Computed values

Q: What does r²SCAN give for Bi3InO6 (Ia-3)?
A: The cell volume per atom is 16.3 Å³/atom.

Q: What does PBEsol Born-Oppenheimer dynamics give for −1.6%-strained InP with one Tl atom knocked off its site?
A: The TDE is 8.35 eV.

Q: What does r²SCAN give for Ba2Mg(BO3)2 (R-3m)?
A: The magnetization M is 0.00 μB per atom.

Task: estimate the r²SCAN result for K4CO4 (C2/c).
Answer: formation energy -1.52 eV per atom

Task: estimate the r²SCAN result for Si: silicon with 2 Pt and 2 H added, structure 35f21c.
Answer: net change in energy since the start -0.28 eV

Task: estimate the DFT code (r2SCAN) result for SnSe with 10^17 sodium dopant atoms per cubic centimetre, synthesized at 700 °C with the anion share set to 1.
Answer: common logarithm of the number of holes per cubic centimeter 20.40, acceptor energy level 0.00104 eV, log10 of the solubility limit in cm⁻³ 20.67 and supersaturation expressed as a chemical potential difference -0.816 eV

Q: What does r2SCAN, against HSE06's band edges give for S-site P (PS) in LuAlS3 (Pnma)?
A: The donor level below the CBM is 3.21 eV, the EA − EV is 1.40 eV and the deepest defect transition level, from the nearer of the VBM and CBM is 1.40 eV.

Task: estimate the r2SCAN+rVV10 result for NaErMgCl6 (C2).
Answer: formation energy -2.40 eV per atom

Q: What does r²SCAN give for Ni2In-type CaH2 (P63/mmc)?
A: The ionisation energy of a hydrogen-like donor is 14.86 meV, the hydrogenic donor radius is 19.8 angstrom and the static relative permittivity εr screening a point charge is 25.0.

Task: estimate the GGA-PBE result for the (10-12) surface of BaAgP (P63/mmc).
Answer: surface energy 0.54 J m-2

Task: estimate the DFT code (r2SCAN) result for Cu2O with 10^17.5 magnesium dopant atoms per cubic centimetre, synthesized at 890 °C with the anion share set to 1.
Answer: acceptor energy level 0.145 eV

Q: What does r²SCAN give for AgTaF6 (P42/mcm)?
A: The formation energy is -2.97 eV per atom.

Task: estimate the DFT code (PBEsol) result for TiN: the TiN(001) surface with 2 Cl and 1 H added, and 1 Ti removed, structure f497a5.
Answer: net change in energy since the start -0.53 eV

Task: estimate the r²SCAN result for YAuTe2 (P3m1).
Answer: formation energy -0.99 eV per atom

Task: estimate the r²SCAN result for Ta4WC5 (I4/m).
Answer: magnetization M 0.00 μB per atom

Task: estimate the r²SCAN result for Al2BAs2O8(AsO4) (C2).
Answer: magnetization M 0.00 μB per atom

Q: What does r²SCAN give for CaPd3 (I4/mmm)?
A: The theoretical band gap Eg is 0.00 eV.

Task: estimate the Quantum ESPRESSO (PBE, equivalent core) result for F–Si–Si(O)–H surface dimer (ε = +1%).
Answer: ΔEB(Si 2p) of the right atom 0.51 eV

Q: What does r2SCAN+U give for FeAsO4 (P-1)?
A: The magnetization M is 0.00 μB per atom.

Q: What does VASP (PBEsol with hybrid band edges) give for SnS, doped with 10^19.8 cm⁻³ Na, grown at 600 °C with anion share 0.3?
A: The common logarithm of the number of holes per cubic centimeter is 19.80, the acceptor energy level is 0.00140 eV, the log10 of the compensating charge density in cm⁻³ is 17.05, the log10 of the solubility limit in cm⁻³ is 20.18 and the supersaturation expressed as a chemical potential difference is -0.154 eV.

Task: estimate the r²SCAN result for Ca5Sn2S8 (Immm).
Answer: formation energy -1.77 eV per atom

Q: What does r²SCAN give for Ca2Zr5N8 (C2/m)?
A: The magnetization M is 0.00 μB per atom.

Q: What does HSE06+D3 give for Pb2Cu2Ge3O9 (P-1) (spin polarisation off)?
A: The cell volume per atom is 13.0 Å³/atom.

Q: What does r2SCAN+rVV10 give for HgSO4 (Pmn21)?
A: The theoretical band gap Eg is 2.01 eV.
As measured, it has a band gap of 4.13 eV (298 K, UV-Vis-NIR transmittance).

Task: estimate the DFT code (PBEsol) result for SiC: 4H-SiC with 2 Cl and 1 H added, in charge state +2, structure 190da1.
Answer: net change in energy since the start 1.08 eV

Task: estimate the r²SCAN result for BaPd2Ge (Pmmn).
Answer: formation energy -0.71 eV per atom

Task: estimate the GGA-PBE result for CoBe2(001) surface (I4/mmm) (spin polarisation off).
Answer: surface energy 1.45 J m-2

Q: What does r²SCAN give for La2PdZn (Fm-3m)?
A: The formation energy is -0.52 eV per atom.

Task: estimate the r2SCAN+rVV10, against HSE06's band edges result for interstitial H (H_{i}) in Rb2SeF6 (Fm-3m).
Answer: Hi donor level below the CBM 2.56 eV, acceptor ionization energy ΔEA from the valence band edge 4.51 eV and deepest defect transition level, from the nearer of the VBM and CBM 2.56 eV

Q: What does r2SCAN+rVV10 give for B2AsP (I-42d)?
A: The cell volume per atom is 12.6 Å³/atom.

Task: estimate the r2SCAN+rVV10 result for CsInBr2 (Cmcm).
Answer: cell volume per atom 38.7 Å³/atom

Task: estimate the r2SCAN+rVV10 result for K2BaPo2 (P-3m1).
Answer: cell volume per atom 45.6 Å³/atom